DFT results

| compound | symmetry | case | theory | remark | result | observed |
|---|---|---|---|---|---|---|
| S₃TeW₂ | P3m1, trigonal | uniaxial [11-20] strain of -1% | rVV10 | without LO-TO splitting | ω_max(Γ) 402 1/cm | - |
| NiGe (nickel monogermanide) | Pmmn, orthorhombic | in the unit cell of NiSi | HSE06 | - | N(E) within ~0.2 eV of EF 0.197 states/eV per atom; average Fermi velocity 8.356 10⁵ m/s | - |
| HfS₄Sn | C2/c, monoclinic | - | rVV10 | - | electron effective mass m* 0.68 m₀ | - |
| YScHf2Ag2 | P-1 | - | PET-MAD-S 1.6 (machine-learned potential) | - | bulk elastic modulus 76 GPa | - |
| CoAuCu | P3m1 | +3% biaxial strain in the (11-20) plane, other dimensions held | r²SCAN | - | magnetization M 0.7 Bohr magnetons per atom | - |
| AlF₆Sr | Fm-3m, cubic | in the unit cell of CaAlF₆ | HSE06 | - | calculated electronic band gap 0.0 eV | - |
| Co₂PbSc | Fm-3m, cubic | - | PET-OMat-S (machine-learned potential) | - | average volume per atom 16 Å³/atom | - |
| O₂PdRb₂ | Cmc2₁, orthorhombic | - | PBEsol | - | electron effective mass m* 1.98 m₀ | - |
| CsCl-type ruthenium monosilicide | Pm-3m, cubic | under +1.12% shear between [110] and [001] | HISS | - | calculated electronic band gap 0.0 eV | unstrained RuSi (P213): band gap = 0.31 eV (activated resistivity) |
| In3Ga5P2As6 | R3m | +0.8% biaxial strain in the (0001) plane | MACE-MPA-0+D3(BJ) (machine-learned potential) | without LO-TO splitting | ω_max(Γ) 351 1/cm | - |
| HfAuGa | F-43m | - | LMBJ | - | hole effective mass (harmonic mean over directions) 0.733 m₀ | - |
| HNTi | F-43m, cubic | under +1.5% shear between [001] and [110] | PBEsol | - | lowest q = 0 optical phonon frequency ν_opt (minus sign if imaginary) 153.5 1/cm | - |
| C₅PbSi₄ | I-4, tetragonal | - | GFN1-xTB (tight binding) | - | average volume per atom 12 Å³/atom | - |
| AuH₂K | R-3m, rhombohedral | - | PBEsol | - | average volume per atom 21 Å³/atom | - |
| Br₂I₂InKRb₂ | P2/m, monoclinic | - | LAK | - | calculated electronic band gap 3.3 eV | - |
| Al₄N₃P | P3m1, trigonal | - | PBEsol | - | bulk elastic modulus 151 GPa | - |
| AgAs₂LiSr₂ | P-4m2, tetragonal | - | SevenNet-l3i5+D3(BJ) (machine-learned potential) | - | LiSrAs–AgSrAs mixing energy (P4/nmm endmembers as reference) -17.97 meV atom⁻¹ | - |
| 3C-SiC | F-43m | +0.75% shear strain between [110] and [001] | TASK | - | calculated direct gap Eg,dir 5.501 eV | unstrained SiC (3C, F-43m): smallest direct gap = 6.0 eV (298 K) |
| As₄SiSnZn₂ | I-42m, tetragonal | - | PBEsol | - | lowest q = 0 optical phonon frequency ν_opt (minus sign if imaginary) 63.55 1/cm | - |
| CuF₆Sn | P-1, triclinic | uniaxial [010] strain of -4.5% | HSE06 | - | average volume per atom 14 Å³/atom | unstrained CuF6Sn (P-1): volume = 13.44 Å³/atom (diffraction) |
| Ca6ZrSe8 | Fm-3m | - | PET-OMat-S (machine-learned potential) | - | longitudinal sound speed in the polycrystalline material 4.505 km s⁻¹; transverse acoustic velocity vT in polycrystalline form 2.687 km s⁻¹; θD from the mean sound velocity 292.8 K | - |
| Cd₆S₇Zn | R3m, rhombohedral | - | PBEsol | - | lowest q = 0 optical phonon frequency ν_opt (minus sign if imaginary) 23.23 1/cm | - |
| AuAsO2 | P21/m | +1.6% biaxial strain in the (001) plane | PBEsol | - | average volume per atom 15 Å³/atom | - |
| TaNO | C2/m | -0.8% biaxial strain in the (001) plane | AM05 | - | average volume per atom 13 Å³/atom | unstrained TaNO (C2/m): volume = 13.51 Å³/atom (diffraction) |